ScInAl2N4 in P3m1, on the lattice of ScGaAl2N4 by DFT (LDA) -> mean NN distance 1.901 Å, ⟨d$_{NN}$⟩ (In site, 4-fold coordination) 2.044 Å
W3ZrS4Se4 in P-6m2, +1.2% biaxial strain in the (0001) plane by optB88-vdW -> mean density of states in a window of roughly ±0.4 eV centred on E$_{F}$ 0.188 states/eV per atom, total energy per atom referenced to zero strain 3.342 meV atom⁻¹, direction-averaged in-plane stress σ$_{ip}$ (positive for tension) 2.272 GPa
In$_{2}$V$_{2}$O$_{3}$S$_{3}$ in No. 5, (010)-layered antiferromagnetic order by PBE+U -> total magnetic moment per atom 0.00 μ_B/atom
ordered Na$_{1.5}$Li$_{1.5}$Bi in No. 156 by HSE06@PBE -> theoretical direct gap E$_{g}$,dir 0.631 eV
HfN in No. 194, -1.2% uniaxial deformation along [0001] by DFT-PBE -> mean density of states in a window of roughly ±0.2 eV centred on E$_{F}$ 0.248 states/eV per atom, total energy per atom referenced to zero strain 2.750 meV atom⁻¹, uniaxial tensile stress (negative in compression) -6.317 GPa
ordered NbS$_{0.5}$Se$_{1.5}$ in No. 156 by DFT-PBE -> theoretical electronic band gap 0.00 eV
Ru$_{5}$Pt in No. 187 by PET-OMat-S (machine-learned potential) -> cell volume per atom 14.1 Å^3/atom
PtNi$_{3}$Al$_{4}$ in No. 123, +1% (100) biaxial strain by DFT-PBE -> theoretical electronic band gap 0.00 eV
CsFeAs3O9 in P-6c2 by DFT-r2SCAN -> largest atomic spin magnetic moment 3.940 μB
TiTaAl$_{4}$ in No. 38 by PET-OMAD-S (machine-learned potential) -> cell volume per atom 15.9 Å^3/atom
LuRh$_{3}$C in No. 221 by DFT-PBEsol -> cell volume per atom 13.7 Å^3/atom
NbPI in P-6m2 by rev-vdW-DF2 -> cell volume per atom 25.2 Å^3/atom
ordered Ga$_{1.5}$Al$_{0.5}$O$_{3}$ in No. 8, -2.4% (100) biaxial strain by MACE-MPA-0 (machine-learned potential) -> total energy per atom referenced to zero strain 9.625 meV atom⁻¹, direction-averaged in-plane stress σ$_{ip}$ (positive for tension) -6.157 GPa
Na$_{2}$CuP in No. 63, -1.2% uniaxial deformation along [100] by DFT-PBEsol -> lattice parameter a 8.528 Å, lattice parameter b 6.889 Å, lattice parameter c 5.188 Å, density ρ 3.062 g/cm3, mean NN distance 2.559 Å, minimum distance from Na to its nearest neighbors 2.899 Å [lab value: Na2CuP (Cmcm): a = 8.67, b = 6.98, c = 5.3 Å (on the paper's own axes)]
Hf$_{2}$TiS$_{6}$, isolated sheet, with the lattice vectors of Hf$_{2}$ZrS$_{6}$ by DFT-PBEsol -> m$_{h}$* (harmonic average over directions) 0.215 m₀
NiSe in No. 186 by SevenNet-l3i5 (machine-learned potential) (remark: doubtful: it includes the strain energy of another functional's geometry) -> formation energy from the elements -0.31 eV per atom [lab value: NiSe (phase not stated): formation enthalpy -14.1 kcal/mol (298 K)]
CsCu$_{2}$F$_{3}$ in No. 63 by DFT-PBEsol (remark: doubtful) -> m$_{h}$* (harmonic average over directions) 3.449 m₀
BaSe in No. 225, with the lattice vectors of BaS by HSEsol -> theoretical electronic band gap 2.49 eV [lab value: unstrained BaSe (Fm-3m): band gap 3.58 eV]
CuLi$_{2}$Sb in No. 225, with the lattice vectors of NaLi$_{2}$Sb by DFT-PBEsol (remark: without LO-TO splitting) -> maximum zone-center phonon frequency (no LO-TO splitting) 245 1/cm
TaMoN$_{2}$Br$_{2}$ in No. 187, with the lattice vectors of TaMoN$_{2}$I$_{2}$ by DFT-PBE -> mean density of states in a window of roughly ±0.2 eV centred on E$_{F}$ 1.153 states/eV per atom, largest atomic spin magnetic moment 0.000 μB
InPS$_{2}$Te$_{2}$ in No. 5 by HSE06@PBE -> theoretical electronic band gap 0.94 eV
Na3As-type Li$_{3}$P by DFT-r2SCAN -> softest optical mode frequency at q = 0 (negative if unstable) 132.1 1/cm
La$_{2}$ScAlO$_{6}$ in No. 124 by DFT-PBEsol -> cell volume per atom 11.9 Å^3/atom
MgIn$_{3}$ in No. 221 by MACE-MPA-0 (machine-learned potential) -> Hill shear modulus 9.09 GPa, E$_{Hill}$ 25.18 GPa, C$_{11}$ 47.69 GPa, C$_{12}$ 31.03 GPa, C$_{44}$ 9.63 GPa, Poisson's ratio (Hill) 0.385
Fe$_{3}$Co$_{2}$Pd$_{5}$ in No. 12, -0.8% (100) biaxial strain by DFT-PBE -> distance from Co to its farthest first-shell neighbor 2.701 Å, out-of-plane strain ε$_{⊥}$ for the (100) orientation 0.670 %
TaVC$_{2}$ in No. 123 by optB86b-vdW -> formation energy from the elements -0.56 eV per atom
GaP, with the lattice vectors of GaAs by RPBE+D3 -> theoretical direct gap E$_{g}$,dir 0.798 eV [lab value: unstrained GaP (F-43m): smallest direct gap 2.88 eV (0 K)]
L11 PtCu in R-3m by DFT (LDA) -> mean carrier speed at the Fermi energy 7.681 10⁵ m/s
Mn$_{6}$BiO$_{8}$ in No. 225 by PBE+U -> lattice parameter a 9.856 Å
ordered Ga$_{0.5}$Al$_{1.5}$O$_{3}$ in No. 8, +1% (100) biaxial strain by DFT-PBE -> cell volume per atom 10.1 Å^3/atom
ordered Sn$_{0.5}$Ge$_{0.25}$Si$_{0.25}$ in No. 25, +1.5% (001) biaxial strain by DFT-PBEsol -> distance from Si to its farthest first-shell neighbor 2.613 Å, out-of-plane strain ε$_{⊥}$ for the (001) orientation -1.388 %
SnHf$_{5}$N$_{8}$ in No. 166 by DFT-PBE -> cell volume per atom 13.4 Å^3/atom